Simulation summary

CdBiS₂Cl (space group C2/m), neutral Vac_Bi center, simulation box of 30 atoms / DFT-HSE06 / calculated largest gap near E_F 1.284 eV / calculated energy gap between occupied and unoccupied states 0.000 eV / total spin moment per cell 3 μB / largest local spin magnetic moment μ_spin 0.839 μB
Pb₃CdS₂Se₂ (space group R3̄m), (112̄0) face, 6.2-Å-thick slab / DFT-HSE06 / CBM depth below vacuum 4.2 eV
Sn₅S₆ (space group C2/m), (110) face, 11.8-Å-thick slab / HISS (remark: doubtful: the cells may differ in a second way, such as a distortion that only some of them made, so their differences needn't come from the stated change) / calculated direct band gap 1.815 eV
WC-type tantalum(III) nitride, Al_Ta center, substitution level 1/18 / PET-OMAD-S (machine-learned potential) / substitution energy 1.7 eV
Ag2Ga2Se3Te (space group C2), P substituting for Se (site 1 of 2), 1 in 12 / DFT-HSE06 (remark: doubtful: a missing or small moment may come from starting with too little spin, or none) / calculated largest gap near E_F 1.179 eV / calculated energy gap between occupied and unoccupied states 0.000 eV
ordered In₀.₅GaAl₀.₅Se₃ (space group C2/c) / PET-OMat-S+D3(BJ) (machine-learned potential) (remark: doubtful: a label or description may not fit the structure that was computed) / V/N 24 Å³/atom
SrSnF₆ (space group P312) / DFT-HSE06 / V/N 18 Å³/atom
Hf8Al (space group I4/mmm) / PET-OMat-S (machine-learned potential) / lowest zone-centre optic mode frequency (negative when imaginary) 72.88 cm^-1
Ca2ScPt7P3 (space group I-4m2), neutral Pt vacancy (site 2 of 4), 26-atom cell, from the pure elements / OFR2 (remark: doubtful: it includes the strain energy of another functional's geometry) / formation energy 1.7 eV
CeAl₂Ge₂ (space group P3̄m1), neutral Vac_Ce center, simulation box of 30 atoms / AM05 (remark: doubtful) / density of states within about 0.4 eV of the Fermi energy 1.654 states/eV per atom / spin polarization around the Fermi energy 53.76 % / total spin moment per cell 3.995 μB
YNi₄B (space group P6/mmm) / DFT (LDA) / density of states within about 0.4 eV of the Fermi energy 0.586 states/eV per atom
In₃Au₃PdSn₂ (space group P3m1), neutral Vac_In center (4-fold site), 36-atom cell, μ_i = μ_i(pure element) / vdW-DF-C09 (remark: doubtful: it includes the strain energy of another functional's geometry) / formation energy 1.0 eV
Y₄Cu₂ZnGa (space group R3̄m), neutral Vac_Y center (next to 4 Cu, 3 Ga and 1 Zn), 32-atom cell, μ_i = μ_i(pure element) / r²SCAN+SOC (remark: doubtful: it includes the strain energy of another functional's geometry) / formation energy 2.3 eV
Pb₃SnS₃Se (space group R3m), (112̄0) face, 4.2-Å-thick slab / DFT-HSE06 / average nearest-neighbor distance 2.686 Å / film thickness (nucleus to nucleus) 2.206 Å / shortest nearest-neighbor distance 2.582 Å
Au₂AgSn (space group P4/mmm), Cd_Ag center, substitution level 1/8 / AM05 (remark: doubtful: it includes the strain energy of another functional's geometry) / substitution energy -0.1 eV
Ag₂CuInSe₄ (space group I4̄2m) / r²SCAN+SOC (remark: doubtful: it includes the strain energy of another functional's geometry) / formation enthalpy -0.2 eV/atom
NiAgAl₃ (space group R3m), (112̄0) face, 8.5-Å-thick slab / DFT-r2SCAN / average nearest-neighbor distance 2.540 Å / film thickness (nucleus to nucleus) 7.090 Å / shortest nearest-neighbor distance 2.264 Å
BaPd₂SnSb (space group P2₁/m) / DFT-r2SCAN / calculated energy band gap 0.0 eV
Ti₅Si (space group R32), (101̄0) face, 7.2-Å-thick slab / DFT-r2SCAN / average nearest-neighbor distance 2.651 Å / film thickness (nucleus to nucleus) 6.164 Å / shortest nearest-neighbor distance 2.564 Å
KLaTi2O6 (space group P4/mmm) / DFT-HSE06 / calculated largest gap near E_F 3.257 eV / calculated energy gap between occupied and unoccupied states 3.257 eV
PtAg₃ (space group P6̄m2), Mg_Ag center (next to 12 Ag), doped with 3.7% magnesium / HISS (remark: doubtful) / density of states within about 0.4 eV of the Fermi energy 0.239 states/eV per atom
TaMoRuCo5 (space group Amm2) / MACE-MPA-0 (machine-learned potential) / K_0 234 GPa
IrRh₂S₈ (space group P1̄) / PBEsol+DMFT / largest paramagnetic-state d-shell local moment at long times 0.187 μB / largest instantaneous d-shell moment m_inst 1.215 μB / mass enhancement m*/m 1.169
Pd₁₃Te₃ (space group Fd3̄m), P_Te center (site 1 of 2), substitution level 1/6 / r²SCAN-L (remark: doubtful: it includes the strain energy of another functional's geometry) / substitution energy -0.7 eV
Cs₃ReO₄ (space group I4̄2m) / DFT-PBEsol / lowest zone-centre optic mode frequency (negative when imaginary) 46.29 cm^-1 / mean clamped-ion dielectric constant 3.608 / direction-averaged n(0) 1.900
FeNi₃B₂ (space group C2), neutral Fe_Ni center (next to 4 B, 1 Fe and 10 Ni), simulation box of 36 atoms / DFT-HSE06 / density of states within about 0.4 eV of the Fermi energy 0.274 states/eV per atom / spin polarization around the Fermi energy -26.66 % / total spin moment per cell 22.08 μB / largest local spin magnetic moment μ_spin 2.946 μB
ZrPtSSe₃ (space group Pm) / PET-OMAD-S+D3(BJ) (machine-learned potential) / K_0 54 GPa
CuSn₂SeS₃ (space group R3̄m), neutral Cᵢ center, 28-atom cell, μ_i = μ_i(pure element) / PET-OMat-S (machine-learned potential) / formation energy 2.9 eV
ordered In₁.₅Ga₁.₅BAs₄ (space group Pm), Zn_In center (site 1 of 3), substitution level 1/6 / DFT-HSE06 / calculated largest gap near E_F 0.280 eV / calculated energy gap between occupied and unoccupied states 0.000 eV
Si₄CGe₃ (space group Pmm2) / GFN1-xTB (tight binding) / density of states within about 0.4 eV of the Fermi energy 0.089 states/eV per atom
cadmium polonide (space group F4̄3m) / PET-MAD-S 1.6 (machine-learned potential) / V/N 38 Å³/atom; vs observed: volume = 37.01 Å³/atom (diffraction)
MoCr₄Pt (space group F4̄3m), W_Cr center, substitution level 1/16 / DFT-HSE06 (remark: doubtful: the cell isn't fully relaxed) / substitution energy -0.7 eV